Calculated properties

| formula | symmetry | method | remark | calculated VBM–CBM gap [eV] | lab value |
|---|---|---|---|---|---|
| 3R-CuAlO2 | - | DD-r2SCANH with spin-orbit coupling | - | 3.98 | - |
| ThCuAsO | P4/nmm | HSE06+D3 | - | 0.00 | - |
| alpha-AgGaO2 | R-3m | HSE06 | - | 2.05 | band gap = 2.5 eV (3-layer polytype, powder, diffuse reflectance) |
| MgGaF3 | Pm-3m | GW (G0W0@r2SCAN) | - | 6.58 | - |
| BaPd | Pm-3m | PBE | - | 0.00 | - |
| NaScO2 | P63/mmc | evGW0 | - | 7.25 | - |
| NaCl-type SrO | - | HSE06 | - | 4.79 | band gap = 5.7 eV |
| T-YTaO4 | I41/a | HSE06 | - | 6.07 | YTaO4 (P2/c): optical gap = 5.1 eV (at an unstated temperature, from absorption and luminescence, on a powder) |
| vacancy-ordered double perovskite Cs2HfI6 | - | HSE06 | - | 3.03 | - |
| Ba2ThP2 | P-3m1 | HSE06 | - | 0.00 | - |
| ThNBr | P4/nmm | HSE06+D3 | - | 3.52 | - |
| TlPb2O2Br | P21/m | HSE06+D3 | - | 2.25 | - |
| LiCuO2 | I41/amd | r2SCAN | - | 0.75 | - |
| InSnF3 | P-3 | HSE06 | - | 3.11 | - |
| CaO | - | PBE0 | - | 6.05 | band gap = 7.0 eV |
| CaS | F-43m | r2SCAN | - | 4.14 | CaS (Fm-3m): band gap = 4.41 eV |
| PdSn7F32 | P4/mmm | HSE06 | - | 2.52 | - |
| K2ZrTeO6 | Fm-3m | HSE06 | - | 4.23 | - |
| Tl2CdO2Cl4 | P21/m | HSE06 | - | 2.53 | - |
| Ge2SeS | Pmc21 | HSE06 | - | 1.60 | Ge2SeS (alloy, Pnma): band gap = 1.38 eV (polarised absorption and photoreflectance) |
| Pr2ThCo4I | P-6m2 | r2SCAN | 4f levels left out | 0.00 | - |
| CaSbO2I | Cmmm | r2SCAN | - | 2.56 | - |
| ScZrNi | Fmmm | r2SCAN | - | 0.00 | - |
| Cd3BeTe4 | P-4m2 | HSE06 | - | 1.87 | - |